Computed values

formula; space group; system; method; remark; result; experiment
tetragonal Mn2ZnAl; P4/mmm; -; MACE-MPA-0 (machine-learned potential); -; "elastic stiffness c44 118.3 GPa; polycrystalline Poisson's ratio ν (Hill average) 0.267; speed of sound (longitudinal, polycrystalline) 6.053 km/s; transverse elastic wave velocity in the polycrystal 3.414 km/s; θ_D from elastic constants 476.5 K"; -
BiSb3Se3Te3; Pm; sheet, 1 layer; PBE+D3; doubtful; ionization energy 5.01 eV; -
rhombohedral ordered Ge0.25Sn0.625Si0.125; R3m; -; PET-OMAD-S (machine-learned potential); -; volume per atom 29.6 A^3/atom; -
monoclinic Tl2SrPbI6; C2/m; -; GLLB-SC; -; calculated band gap 4.13 eV; -
cubic ScPdZnAl(110) surface; F-43m; 11.3 Å thick; DFT-PBE; -; surface energy σ 1.19 J/m^2; -
C15 NbCr2; Fd-3m; neutral Vac_Nb center, 24-atom supercell; DFT-PBEsol; -; "average outward movement of the atoms coordinating the defect site -0.038 Å; largest displacement magnitude among host-lattice atoms 0.083 Å"; -
orthorhombic TiTaSi2; Immm; -; DFT-PBE; -; "lattice parameter a 3.575 Å; lattice constant b 4.537 Å; lattice constant c 7.533 Å"; -
PtNiSi2; Pmc21; Cu substituting for Ni, 1 in 8; DFT-PBE; -; ΔE_sub 1.35 eV; -
trigonal zinc silicon nitride (ZnSiN2); P3m1; (11-20)-oriented surface, 9.1 Å thick; DFT-PBE; doubtful: it includes the strain energy of another functional's geometry; surface energy σ 0.90 J/m^2; -
rhombohedral ordered Al0.4Ga0.6As0.6Sb0.4; R3m; -; DFT-PBE; -; volume per atom 26.2 A^3/atom; -
tetragonal perovskite sodium tantalate; -; -; MACE-MPA-0 (machine-learned potential); -; volume per atom 12.3 A^3/atom; NaTaO3 (Pnma): volume 11.74 Å³/atom (diffraction)
monoclinic In4BP5; Cm; -; DFT (r2SCAN); -; volume per atom 22.4 A^3/atom; -
tetragonal LaIrP(110) surface; I41md; 7.3 Å thick; DFT (r2SCAN); -; workfunction 3.34 eV; -
monoclinic Hg2GeSe4; C2; -; PET-OMAD-S (machine-learned potential); -; volume per atom 26.0 A^3/atom; Hg2GeSe4 (I-4): volume 25.87 Å³/atom (150 K, diffraction)
rhombohedral gallium(III) sulfide (Ga2S3); R-3c; (11-20)-oriented surface, 9.3 Å thick; DFT-PBE; -; surface energy σ 0.30 J/m^2; -
trigonal NbWS2Se2; P3m1; neutral Vac_S center (next to 3 Nb), 24 atoms per supercell, pure elements as reference; vdW-DF-cx; doubtful: it includes the strain energy of another functional's geometry; energy of formation 3.30 eV; -
monoclinic Ge5Si; Cm; neutral Vac_Ge center (next to 2 Ge and 2 Si), 30-atom supercell; DFT (r2SCAN); doubtful: the moment doesn't fit the electron count, so bands are partly filled on this k-mesh; "net μ_spin per cell 0.519 μ_B; largest local spin magnetic moment μ_spin 0.096 μ_B"; -
tetragonal Ta2Mo2CN(100) surface; I-4m2; 8.7 Å thick; DFT-PBE; doubtful: it includes the strain energy of another functional's geometry; surface energy σ 2.14 J/m^2; -
AlF3; Cmcm; -; DFT-PBEsol; -; enthalpy of formation -3.52 eV/atom; AlF3 (hexagonal, R-3c): formation enthalpy -1510.4 kJ/mol (298 K)
w-boron nitride; -; neutral O_i center, B-rich environment, 36 atoms per supercell; DFT-PBEsol; -; energy of formation 6.18 eV; -
cubic MgCu4Sn; F-43m; -; DFT-PBE; -; DOS near E_F (about ±0.4 eV) 0.164 states/eV per atom; -
cubic ordered Cs0.5Rb0.5SbO3; Fm-3m; -; DFT-PBEsol; -; calculated band gap 0.00 eV; -
rhombohedral PtTe; R-3m; -; DFT (LDA); doubtful: it includes the strain energy of another functional's geometry; enthalpy of formation -0.34 eV/atom; -
ScInAlN3; Cc; -; DFT-PBE; doubtful; hole effective mass m_h* harmonically averaged over directions 1.606 mₑ; -